DFT results

Within PBEsol, tetragonal perovskite barium titanate is found to have a cell volume per atom of 12.7 A^3/atom. As measured, it has a volume of 12.81 Å³/atom (298 K, diffraction).
face-centered cubic copper was studied in r2SCAN, where its cell volume per atom equals 11.5 A^3/atom. As measured, Cu (Fm-3m) has a volume of 11.81 Å³/atom (diffraction).
Within PBEsol, Al2FeMn (No. 123) is found to have a cell volume per atom of 12.0 A^3/atom.
Within PET-OMat-S (machine-learned potential), cobalt (No. 225) is found to have a cell volume per atom of 10.9 A^3/atom. Experiment gives it a volume of 11.17 Å³/atom (diffraction).
Within LDA, fluorite-type cobalt disilicide (+1% axial strain in the [111] direction) is found to have a cell volume per atom of 12.4 A^3/atom. Measurements on unstrained CoSi2 (Fm-3m) find a volume of 12.87 Å³/atom (diffraction).
Within PBE, Ge3C (C2/m) is found to have a cell volume per atom of 17.4 A^3/atom.
Within PBE, InGa3Al2N6 (Cm) (+0.75% biaxial strain in the (001) plane) is found to have a cell volume per atom of 12.2 A^3/atom.
Within PET-OMat-S (machine-learned potential), Bi2Hg3 (No. 164) is found to have a cell volume per atom of 30.2 A^3/atom.
NbTaO5 (No. 6) (+3% axial strain in the [001] direction) was studied in PBE, where its cell volume per atom equals 14.2 A^3/atom.
Cr2BaF8 (No. 97) was studied in PBE+U, where its cell volume per atom equals 15.4 A^3/atom.
Within PBEsol, ordered Ge0.75Sn0.25Se0.875Te0.125 (No. 6) (+1.5% (001) biaxial strain) is found to have a cell volume per atom of 23.8 A^3/atom.
Within PBEsol, ScTaB2 (Pmn21) is found to have a cell volume per atom of 11.9 A^3/atom.
Al5LiS8 (No. 216) was studied in PET-OMat-S+D3(BJ) (machine-learned potential), where its cell volume per atom equals 17.5 A^3/atom.
Within SevenNet-0 (machine-learned potential), InCoNb2S2 (No. 6) (-1.5% (001) biaxial strain) is found to have a cell volume per atom of 16.4 A^3/atom.
ThCr2Si2-type Pd2LaAs2 was studied in RPBE, where its cell volume per atom equals 20.4 A^3/atom.
VOCl (Pmmn) (+0.75% biaxial strain in the (001) plane) was studied in rVV10, where its cell volume per atom equals 16.6 A^3/atom. In the lab, unstrained VOCl (Pmmn) shows a volume of 16.44 Å³/atom (diffraction).